orthorhombic CaBi2Ta2O9: calculated and measured properties

Static dielectric constant. Calculations give 60 with r²SCAN. In the lab it is 81 (bismuth layer-structured, m=2, ceramic, 298 K).

Volume. Calculations give 13.06 Å³/atom with HSEsol, 13.51 Å³/atom with HSE06, 13.38 Å³/atom with r²SCAN and 13.1 Å³/atom with r2SCAN+rVV10. Measurements give 13.21 Å³/atom (diffraction).